Calculated properties

compound & space group & case & method & remark & calculated E$_{gap}$ [eV] & observed \\
\hline
zincblende BP & - & -4.5% isotropic strain within the (111) plane & PBE+D3(BJ) & - & 0.7 & unstrained BP (F-43m): band gap 2.0 eV (298 K) \\
Al$_{2}$CGe & #194 & - & DFT-LDA & - & 0.0 & - \\
K2PdBr4 & P4/mmm & +1% uniaxial strain along [001] & PBEsol0 & - & 3.2 & unstrained K2PdBr4 (P4/mmm): optical gap 1.82 eV (single crystal, 8 K, optical absorption) \\
strontium palladium oxide (Sr$_{2}$PdO$_{3}$) & #71 & - & AM05 & doubtful: the gap is so narrow that the bands may be crossed or inverted & 0.1 & - \\
Li$_{4}$BrCl$_{3}$ & #221 & - & TPSS & - & 6.3 & - \\
molybdenum tungsten nitride (MoWN$_{2}$) & #187 & - & r2SCAN meta-GGA & - & 0.0 & - \\
ZnO & F-43m & at 3 GPa & DFT (PBEsol) & - & 0.6 & ZnO (zinc blende, F-43m) at ambient pressure: band gap 3.27 eV \\
indium gallium nitride (InGaN$_{2}$) & #160 & +1% uniaxial deformation along [0001], cell otherwise fixed & revPBE & - & 0.2 & In0.5Ga0.5N (alloy, wurtzite, P63mc): band gap 1.75 eV (film, 295 K, optical absorption) \\
sphalerite-type CdTe & - & - & r2SCAN+D3(BJ) & - & 1.2 & band gap 1.45 eV (298 K) \\
niobium ruthenium silicide (NbRuSi) & #216 & lattice fixed to that of VRuSi & rev-vdW-DF2 & - & 0.0 & unstrained NbRuSi (TiFeSi type, oI36, Ima2): band gap 0 eV (a metal, no gap) \\
lead cadmium selenide (Pb$_{3}$CdSe$_{4}$) & #166 & - & DFT (PBE) & - & 0.4 & - \\
rock-salt NaCl & Fm-3m & +1.5% biaxial strain in the (001) plane, other dimensions held & GW (G0W0 from PBE) & - & 8.0 & unstrained NaCl (NaCl structure, Fm-3m): band gap 8.6 eV \\